compound & space group & system & measured & theory & remark & calculated direct gap E$_g$,dir [eV] \\
\hline
chalcopyrite magnesium silicon nitride & - & - & MgSiN2 (Pna21): smallest direct gap 6.35 eV (film, optical transmittance) & PBE0@PBE & - & 5.613 \\
wurtzite GaP & P63mc & +1.2% uniaxial strain along [11-20] & GaP (P63mc): band gap 2.19 eV (nanostructure, film, 10 K, photoluminescence excitation) & GW (G0W0@PBEsol) & - & 1.859 \\
Mg3Cd2O5 & Immm & +1% biaxial strain in the (001) plane & - & PBE0+D3(BJ) & - & 4.138 \\
LiMnF$_3$ & R-3 & -0.5% (11-20) biaxial strain & - & DFT (PBEsol) & - & 2.711 \\
NaAs & P2$_1$2$_1$2$_1$ & 4 GPa & - & DFT (PBEsol) & doubtful: the cell may not be fully relaxed & 0.657 \\
ordered In$_{0.5}$Ga$_{0.5}$Se & R3m & (0001) plane strained biaxially by +2%, remaining dimensions unchanged & - & r2SCAN+D3(BJ) & - & 0.456 \\
tungsten telluride & - & ultrathin sheet, ε$_{biax}$ = +1.5% in plane & - & HSE06@PBE & doubtful: the step to a band edge, which was taken from another method's bands, may not hold here & 1.431 \\
ordered GaP$_{0.25}$As$_{0.75}$ & Pm & - & GaP0.25As0.75 (alloy, F-43m): band gap 1.72 eV (film, photoluminescence) & GW (G0W0@PBEsol) & - & 1.400 \\
K$_2$Na$_2$OI$_2$ & I4/mmm & - & - & hybrid DFT (HSE06) & - & 2.681 \\
BiSb$_3$S$_3$Te$_3$ & R3m & - & - & PBE+D3(BJ) & - & 0.358 \\
B1 sodium bromide & - & - & band gap 7.1 eV & GW (G0W0@PBE) & - & 6.661 \\
cubic perovskite CsCdF3 & Pm-3m & -2.4% biaxial strain in the (001) plane & - & DFT (PBE) & - & 4.256 \\
Na2TaNbO6 & Pmm2 & - & - & HSE06@PBE & - & 4.032 \\
rutile ferrous fluoride & P4$_2$/mnm & in the MnF$_2$ lattice & - & DFT (PBEsol) & doubtful: the gap is so narrow that the bands may be crossed or inverted & 0.070 \\
gallium(III) nitride & P6$_3$/mmc & - & GaN (hexagonal, P63mc): band gap 3.36 eV (300 K) & GW (G0W0@PBEsol) & - & 2.862 \\
La$_2$SSe$_2$ & P-6m2 & - & - & GW (G0W0@PBE) & - & 2.467 \\